First-principles data

[r²SCAN] NaCoTiO4 in No. 59: atomic volume = 11.4 Å^3/atom
[r²SCAN+rVV10] CaTe (calcium telluride) in No. 194: atomic volume = 32.1 Å^3/atom; vs lab value: CaTe (Fm-3m): volume = 31.93 Å³/atom (diffraction)
[optB86b-vdW] Cs2LiGaAs2 in No. 72: total magnetic moment per atom = 0.00 μ_B/atom
[RPBE against the same mixture relaxed again] CaScS2 in R-3m, compare: mixture: energy above the competing-phase mixture (RPBE) = 54 meV per atom
[SCAN] Mg7Be16N15 in No. 12: E_f = -1.19 eV/atom
[r²SCAN] Ti2FeCo in No. 225, (331) surface: surface energy σ = 2.63 J m-2
[r²SCAN] ReB2-type tungsten diboride: atomic volume = 9.5 Å^3/atom; vs lab value: WB2 (P6/mmm): volume = 8.03 Å³/atom (diffraction)
[r²SCAN] YHg2 in P6/mmm: bulk elastic modulus = 74 GPa
[r²SCAN] Cd4Ta2O9 in No. 14, (100) surface: surface energy σ = 1.13 J m-2
[r²SCAN] Tl11AuPa4F32 in No. 1, (011) surface (remark: perhaps lowered by a distortion): surface energy σ = 0.19 J m-2
[r²SCAN] Th2O2S in No. 139, (101) surface: surface energy σ = 0.73 J m-2
[r²SCAN+U] La16CuNi7O32 in P-1: E_f = -3.02 eV/atom